Simulation summary

trigonal FeMnTe2 (space group P-3m1, no. 164), (10-10)-oriented surface, d_slab = 10.6 Å | AM05 | density of states within about 0.2 eV of the Fermi level 0.839 states/eV per atom | spin polarisation near the Fermi level -24.77 % | largest spin moment on one atom 3.634 μB
R8 Ge (space group R-3, no. 148), substitutional Sn (site 1 of 2), 12.5% Sn substitution | DFT-PBEsol (remark: doubtful: the cells may differ in a second way, such as a distortion that only some of them made, so their differences needn't come from the stated change) | density of states within about 0.4 eV of the Fermi level 0.247 states/eV per atom
Ga4SeS3 (space group P3m1), neutral S vacancy (site 2 of 3), under -0.8% of biaxial strain in the (0001) plane, 32-atom cell, from the pure elements | DFT (LDA) (remark: doubtful: it includes the strain energy of another functional's geometry) | formation energy 3.26 eV
cubic Ca4SiBr4 (space group P-43m, no. 215) | DFT-PBEsol | theoretical band gap 0.54 eV
triclinic PbBa2As2O8 (space group P1, no. 1) | DFT-PBEsol | formation energy -2.04 eV/atom
CoCu (space group P-3m1), Ag substituting for Cu (next to 3 Co and 9 Cu), 16.7% Ag | DFT-PBE | lattice constant a 2.569 Å | lattice constant c 12.62 Å | mean distance from the doped site to its 12 nearest neighbours 2.689 Å | change in volume per atom 4.816 %
tetragonal Ni2YGe2 (space group I4/mmm, no. 139) | DFT-PBE | density of states within about 0.2 eV of the Fermi level 0.677 states/eV per atom
TaNbW2Se8 (space group P-6m2), neutral Ta interstitial, 36-atom cell | PBE+D3(BJ) | largest shift of a host atom 1.494 Å
GeBi2Te4, Ti incorporated on the Bi sublattice (site 2 of 2) in a sheet, site fraction 1/8 | DFT-PBE (remark: doubtful) | electron affinity 4.32 eV
HfWO4 (space group P21) | DFT-PBEsol (remark: without LO-TO splitting) | highest zone-center phonon frequency 757 cm-1
rhombohedral Sc2SeTe2 (space group R-3m, no. 166), sheet, 3 ML | DFT (LDA) | work function 5.38 eV
monoclinic Pb3SnTeSe3 (space group Cm, no. 8), Sb incorporated on the Te sublattice, site fraction 1/4 | DFT (r2SCAN) (remark: doubtful: it includes the strain energy of another functional's geometry) | substitution energy 0.88 eV
TiVO4 (space group I-4m2), (100) surface, 3.8 Å film | DFT-PBE | mean distance to the nearest neighbour 1.812 Å | distance between the film's outermost nuclei 2.229 Å | shortest distance between two atoms 1.716 Å
CoNiSi (space group F-43m), (110) surface, 3.8 Å film | DFT-PBE | surface energy 1.59 J/m2
orthorhombic PtSi (space group Pnma, no. 62), (001)-oriented surface, d_slab = 14.8 Å | DFT (LDA) (remark: doubtful: it includes the strain energy of another functional's geometry) | surface energy 1.82 J/m2
FeB (space group Pnma), (001) surface, 5.9 Å film | SevenNet-0 (machine-learned potential) | surface energy 2.58 J/m2
LaRh3B2 (space group P6/mmm), neutral La vacancy, 36-atom cell | DFT (r2SCAN) | mean outward shift of the defect site's first shell of neighbours -0.038 Å | largest shift of a host atom 0.505 Å
triclinic Cd3ZnK4O6 (space group P1, no. 1) | MACE-MPA-0 (machine-learned potential) | volume 18.4 Å³/atom
GaAlPSb (space group R3m), (11-20) surface, 6.2 Å film | PET-OMat-S (machine-learned potential) | surface energy 0.52 J/m2
1T-PtTe2, (10-10)-oriented surface, d_slab = 14.0 Å | WC | density of states within about 0.2 eV of the Fermi level 0.393 states/eV per atom
tetragonal Ag2Y (space group I4/mmm, no. 139), (100)-oriented surface, d_slab = 3.6 Å | PW91 (remark: doubtful: it includes the strain energy of another functional's geometry) | surface energy 1.17 J/m2
wurtzite HgS (space group P63mc), (10-10) surface, 14.4 Å film | WC | theoretical smallest direct gap 0.603 eV; vs measured: bulk HgS (P3221): band gap 2.0 eV
trigonal Se (space group P3_121, no. 152) | HSE06+D3(BJ) | theoretical band gap 1.63 eV; vs measured: band gap 1.8 eV (grey (trigonal))
rhombohedral ZrHfC2 (space group R-3m, no. 166), P incorporated on the C sublattice, site fraction 1/14 | DFT-PBEsol (remark: doubtful) | substitution energy 0.16 eV